Computed values

Formula & Space group & Theory & Volume per atom [Å³/atom] & measured \\
\hline
Nb-Ni-Al compound Nb$_{2}$Ni$_{2}$Al & Cmmm & r2SCAN & 14.2 & - \\
potassium sodium technetium oxide (KNa$_{3}$TcO$_{5}$) & C2/m & r2SCAN & 14.4 & - \\
Cd$_{3}$V$_{4}$(PO$_{4}$)$_{6}$ & P-1 & r2SCAN+U & 12.2 & - \\
Ca-La-Ru compound CaLa$_{4}$Ru & P2$_{1}$/m & r2SCAN & 35.7 & - \\
chromium telluride (Cr$_{2}$Te$_{3}$) & R-3 & r2SCAN+rVV10 & 25.1 & Cr2Te3 (P-31c): volume = 24.27 Å³/atom (diffraction) \\
Ca4Cu3Zn & Pmm2 & r2SCAN & 24.2 & - \\
WSb2O6 & P-1 & r2SCAN & 14.3 & volume = 14.04 Å³/atom (295 K, diffraction) \\
LaInSn6 & P4/mmm & r2SCAN & 27.3 & - \\
C$_{16}$H$_{8}$F$_{3}$I$_{3}$N$_{2}$ & Pc & r2SCAN+rVV10 & 13.4 & - \\
Ca-Mg-Ag-Zn compound CaMgAg$_{4}$Zn$_{2}$ & R-3m & r2SCAN & 18.6 & - \\
Au12Zn5Al2 & C2/m & r2SCAN & 16.9 & - \\
Ba$_{2}$H$_{2}$O & Ibam & r2SCAN+rVV10 & 23.6 & - \\